Computed values

At the DFT (r2SCAN) level, the rubidium calcium hydride Rb<sub>3</sub>CaH<sub>5</sub> (space group P4/mmm) shows a mass density of 2.44 g/cm³, a signed distance to the hull of all other phases (positive above) of 5 meV per atom and an energy of cohesion of 2.17 eV/atom.
At the DFT (r2SCAN) level, the cesium rubidium niobium nitride CsRbNb<sub>2</sub>N<sub>4</sub> (space group Pbca) shows an average volume per atom of 20 Å³/atom.
According to r2SCAN+rVV10, Hf<sub>2</sub>Sb<sub>3</sub>Te (space group P4/nmm) has a formation energy from the elements of -0.5 eV/atom.
At the DFT (r2SCAN) level, the sodium lithium arsenide NaLi<sub>2</sub>As (space group P6<sub>3</sub>/mmc) shows a mass density of 2.28 g/cm³ and an energy of cohesion of 2.40 eV/atom.
At the DFT-LDA level, the rhenium iridium boride ReIr<sub>2</sub>B<sub>2</sub> (space group I4/mmm) shows an average volume per atom of 11 Å³/atom.
At the DFT (PBE) level, a (001) slab of La-Tl compound La<sub>5</sub>Tl<sub>2</sub> (space group I4/mmm) shows a WF of 2.7 eV.
According to RPBE, a (112) slab of scandium nickel carbide Sc<sub>3</sub>NiC<sub>4</sub> (space group Immm) has a N adsorption energy (RPBE) of -0.88 eV.
At the DFT (r2SCAN) level, CaF2-type cobalt disilicide shows a formation energy from the elements of -0.4 eV/atom. Measurements on CoSi2 (Fm-3m) find a formation enthalpy of -24.6 kcal/mol (298 K).
At the hybrid DFT (HSE06) level, zinc aluminate spinel (space group Fd-3m) shows a calculated minimum vertical gap between the valence and conduction bands of 5.99 eV.
At the DFT (r2SCAN) level, GaN: GaN with 1 F, 1 Mg and 2 H added, and 1 Ga and 1 N removed, in charge state +1, structure 65cd3a shows an E − E<sub>initial</sub> of -0.04 eV.
According to DFT (r2SCAN), Li<sub>2</sub>MoO<sub>4</sub> (lithium molybdate) (space group I-42d) has an average volume per atom of 12 Å³/atom. Measurements on Li2MoO4 (R-3) find a volume of 13.49 Å³/atom (150 K, diffraction).
At the DFT (r2SCAN) level, AgSbP<sub>14</sub> (space group Pnma) shows a mass density of 3.08 g/cm³, a signed distance to the hull of all other phases (positive above) of -16 meV per atom and an energy of cohesion of 3.34 eV/atom.
According to r2SCAN, the HKMG stack (HfN gate, 2.1 nm HfO<sub>2</sub> HK, 0.5 nm SiO<sub>2</sub> IL, contact plane containing 4 Mo, O plane containing 3 N) has a threshold voltage V<sub>th</sub> of 0.240 V, a log₁₀ of the gate current density J<sub>g</sub> of -3.79 A/cm² and an effective workfunction of 4.44 eV.
According to DFT (r2SCAN), the Er-Pt-In compound ErPtIn (space group P-62m) has a mass density of 12.47 g/cm³, a signed distance to the hull of all other phases (positive above) of -63 meV per atom and an electronic density of states at the Fermi level N(E<sub>F</sub>) of 0.67 per eV per atom.
At the DFT (r2SCAN) level, the ruthenium beryllium silicide RuBe<sub>2</sub>Si (space group F-43m) shows a calculated electronic band gap of 0.0 eV.
According to r2SCAN+rVV10 (on a learned potential's structures, which DFT didn't relax again where its forces were small, with any size correction from that potential's own relaxations), the yttrium silver chloride YAg<sub>3</sub>Cl<sub>6</sub> (space group R-3) (ion: Ag, by: vacancy, directions: 1) has a silver vacancy migration energy of 0.23 eV.
According to DFT (r2SCAN), Co₂TbSi₂ (space group I4/mmm, tetragonal) has a mass density of 7.65 g/cm³, a signed distance to the hull of all other phases (positive above) of -93 meV per atom and an electronic density of states at the Fermi level N(E<sub>F</sub>) of 0.44 per eV per atom.
At the DFT (r2SCAN) level, a (001) slab of Ra-Pd-Au compound Ra<sub>2</sub>PdAu (space group P2<sub>1</sub>/m) shows a surface energy per unit area of 0.3 J/m2.
According to r2SCAN+rVV10, the cadmium beryllium selenide CdBe<sub>3</sub>Se<sub>4</sub> (space group I-42m) has a mass density of 4.85 g/cm³, a signed distance to the hull of all other phases (positive above) of 52 meV per atom and an energy of cohesion of 3.81 eV/atom.
According to DFT (r2SCAN), Ba2HgO2Cl2 (space group Cmce) has a formation energy from the elements of -2.2 eV/atom.
According to HSE (33% exact exchange) defect and phase energies in mass action, ZnSe:Na,Be ([Na] = 10^17.7 cm⁻³, [Be] = 10^16 cm⁻³) grown at 1000 °C with anion share 0.9 has a supersaturation expressed as a chemical potential difference of -0.0237 eV.
According to DFT (r2SCAN), the magnesium nickel silicide Mg<sub>3</sub>NiSi<sub>2</sub> (space group Pmn2<sub>1</sub>) has a formation energy from the elements of -0.2 eV/atom.
At the DFT (r2SCAN) level, HfCu2Si2 (space group Cmcm) shows an average volume per atom of 14 Å³/atom.
According to PBEsol, Si: the Si(001) surface with 4 Ge added, structure 270fe0 has an E − E<sub>initial</sub> of -0.36 eV.